Na2TaNbO6 in R3
functional: DFT (PBEsol)
volume: 11.9 Å³ per atom

platinum diselenide, nanosheet, uniaxial ΔL/L0 = +1.2% along the in-plane direction orthogonal to a shortest lattice vector
functional: DFT (PBE)
remark: doubtful
hole mass (harmonic mean over directions): 4.525 m_e

germanium selenide, nanosheet
functional: DFT-LDA
remark: doubtful
electron affinity: 3.45 eV

W2NbGeSi5 in Cm
functional: DFT (PBE)
density: 8.674 g/cm³
mean distance to the nearest neighbour: 2.646 Å
lattice constant a: 8.688 Å
lattice constant b: 3.263 Å
lattice constant c: 9.821 Å
β of the conventional cell: 112.1 °

MgCdZn₂O₄ in P3m1, -1% (0001) biaxial strain
functional: DFT (PBE)
strain normal to the (0001) plane: 0.842 %

MgCuO₂ in R-3m
functional: DFT (PBEsol)
density of states at the Fermi level: 0.929 states/eV per atom
mean Fermi velocity: 1.281 10⁵ m/s
spin polarisation near the Fermi level: -100 %
largest spin moment on one atom: 0.613 μB

SnO in Cmc21, at 4 GPa
functional: rev-vdW-DF2
volume: 16.0 Å³ per atom
experimental value: SnO (Cmc21) at ambient pressure: volume = 19.88 Å³/atom (diffraction)

Sn3GeSi2N8 in Pm
functional: r2SCAN meta-GGA
calculated band gap: 1.70 eV

Sc₂SeTe₂, nanosheet
functional: DFT (PBEsol)
mean electron effective mass: 0.50 electron masses

NiGaZn2 in P4/mmm
functional: PET-OMat-S (machine-learned potential)
lowest optical phonon at the zone centre (negative if imaginary): 40.85 cm⁻¹

In₄GaP₃As₂ in R3m, -2.4% (0001) biaxial strain
functional: PBE+D3
energy relative to the unstrained cell: 12.15 meV/atom
mean in-plane stress, positive in tension: -3.178 GPa

Li₂Be₂CS in P4mm
functional: RPBE
remark: doubtful: it includes the strain energy of another functional's geometry
formation energy: -0.40 eV per atom

CrVSe4 in Imma
functional: r2SCAN meta-GGA
remark: doubtful: it includes the strain energy of another functional's geometry
formation energy: -0.71 eV per atom

ordered PbSe₀.₂Te₀.₈ in R-3m, under uniaxial strain of -4.5% in the [11-20] direction
functional: MACE-MPA-0 (machine-learned potential)
volume: 33.7 Å³ per atom

ordered SnS₁.₅Se₀.₅ in P3m1
functional: rev-vdW-DF2
formation energy: -0.46 eV per atom

In2Ga3AlN6 in P3m1
functional: PBE0
calculated smallest direct gap: 2.234 eV